CuO (copper(II) oxide) [Cmce], (001) plane strained biaxially by +1.2% by r²SCAN+rVV10 → longest O–neighbour distance in the first coordination sphere 1.986 Å
WP (tungsten phosphide) [P6̄m2] by r2SCAN → electronic density of states near the Fermi level (within about 0.2 eV) 0.367 states/eV per atom, average Fermi velocity 6.974 10⁵ m/s
SrCaFeTaO₆ [F4̄3m] by PBEsol → calculated band gap 0.0 eV
4H-Ag [P63/mmc], started as P63/mmc by TPSS → electronic density of states near the Fermi level (within about 0.2 eV) 0.266 states/eV per atom
HfTi₃Si₄ (hafnium titanium silicide) [Pmmm], -2.25% uniaxial strain parallel to [001] by r2SCAN → volume 15 Å³ per atom
PbSiN₂ [P3m1] by MACE-MPA-0+D3(BJ) (machine-learned potential) → volume 16 Å³ per atom
Co-Ni-Cu compound CoNi₂Cu [P6̄m2] by WC → calculated band gap 0.0 eV
Ta₂O₅ (tantala) [Cmmm], (010) plane strained biaxially by +1.2% by PBE0@PBE → calculated band gap 4.5 eV; vs experiment: Ta2O5 (phase not stated): band gap 4.0 eV (n-type)
YAgOS [I4̄m2] by PBE → formation energy -1.5 eV per atom
Zn₄SeTe₃ [I4̄2m] by r2SCAN → volume 27 Å³ per atom
hexagonal mercury(II) oxide, +0.75% uniaxial strain parallel to [11̄00] by PBE+D3(BJ) → length of lattice vector a 3.667 Å, c 8.796 Å, mass density 10.58 g/cm^3, strain averaged over the two transverse directions -0.208 %; vs experiment: unstrained HgO (trigonal, P3121): a = 3.577, c = 8.681 Å, density 11.14 g/cm³
TiSiTaC₃ [C222] by PBE → formation energy 0.0 eV per atom
MnSi (manganese monosilicide) [P2₁3], at the lattice parameters of MnGe by LDA → electronic density of states near the Fermi level (within about 0.2 eV) 0.426 states/eV per atom, spin polarization near the Fermi level -37.90 %, largest atomic spin magnetic moment 2.299 μB; vs experiment: unstrained MnSi (cubic B20, P213): ordered moment 0.4 μB (for Mn, helimagnetic ordered state)
Mn2NBr [R-3m] by PBE (remark: not the ground state) → formation energy -0.1 eV per atom
Ge2Si [P3m1] by PET-OMat-S (machine-learned potential) → Hill-averaged shear modulus GH 49.70 GPa, E_Hill 119.5 GPa, single-crystal elastic constant C11 140.7 GPa, single-crystal elastic constant C12 34.38 GPa, single-crystal elastic constant C13 25.85 GPa, single-crystal elastic constant C33 148.3 GPa
Ga3PAsSb [Imm2] by PET-MAD-S 1.6 (machine-learned potential) → formation energy -0.4 eV per atom
Ti₂HfO₅ (titanium hafnium oxide) [Cm] by PBEsol → minimum distance from O to its nearest neighbors 1.842 Å, longest O–neighbour distance in the first coordination sphere 2.231 Å
Cu₃TaSe₄ (copper tantalum selenide) [P4̄3m] by r²SCAN+rVV10 → Hill-averaged shear modulus GH 25.91 GPa, E_Hill 64.31 GPa, single-crystal elastic constant C11 86.34 GPa, single-crystal elastic constant C12 18.89 GPa, single-crystal elastic constant C44 21.70 GPa
Ba₃LaSi₈ (barium lanthanum silicide) [Cmmm] by SevenNet-l3i5 (machine-learned potential) (remark: without LO-TO splitting) → highest-frequency Γ mode without LO–TO splitting 350 cm^-1
B2 HfRu [Pm3̄m] by PBE → volume 17 Å³ per atom; vs experiment: volume 16.90 Å³/atom (diffraction)
Ba2ZrTiO6 [P4/mmm], -1.5% uniaxial strain along [110] by rigid-ion Morse (force field) → total energy per atom referenced to zero strain 2.459 meV atom⁻¹, σ (uniaxial, tension positive) -3.811 GPa
Sn5C4Ge [R3m] by PET-OMAD-S (machine-learned potential) (remark: doubtful: it relaxed to a cell whose proportions differ from the given one's by over 8%) → bulk elastic modulus 102 GPa
Zr₇Ni₆B₈ (zirconium nickel boride) [P6/m] by PBE → largest atomic spin magnetic moment 0.000 μB
BeZnSeTe [P3m1], (0001) biaxial strain, ε∥ = +3%, ε⊥ = 0 by HSE06@PBE → calculated min. direct gap 2.058 eV